Simulation summary

Calculations on MgB4 (Pnma) with SevenNet-0 (machine-learned potential) yield an average volume per atom of 8.9 Å^3/atom. Measurements on MgB4 (Pnma) find a volume of 9.04 Å³/atom (diffraction).
Calculations on FePt2Ni (P4/mmm) with r²SCAN+SOC yield a density of states N(E) averaged over approximately EF ± 0.2 eV of 0.600 states/eV per atom, a largest local magnetic moment (spin contribution) of 3.433 Bohr magnetons and a magnitude of the largest atomic orbital magnetic moment of 0.085 Bohr magnetons.
Calculations on Ti4NbN4 (I4/m) with LDA yield a density of states N(E) averaged over approximately EF ± 0.2 eV of 0.488 states/eV per atom.
Calculations on Ge9Si7 (P3m1) with HSE06 (remark: doubtful: it includes the strain energy of another functional's geometry) yield an E_f of 0.02 eV per atom.
Calculations on CCl3F3Ge (C2/m) with r²SCAN+D3(BJ) yield an average volume per atom of 21.7 Å^3/atom.
Calculations on V3Ru2 (P4/mmm) with SevenNet-0 (machine-learned potential) (remark: without LO-TO splitting) yield a top zone-centre optical mode of 256 cm^-1.
With LDA, we obtain for ordered GaSb0.5P0.5 (Pmc2_1) (remark: doubtful: the gap is so narrow that the bands may be crossed or inverted) a calculated bandgap energy of 0.07 eV.
With PBEsol, we obtain for Mn2Ti2CSi2 (I4/mmm) (remark: without LO-TO splitting) a top zone-centre optical mode of 776 cm^-1.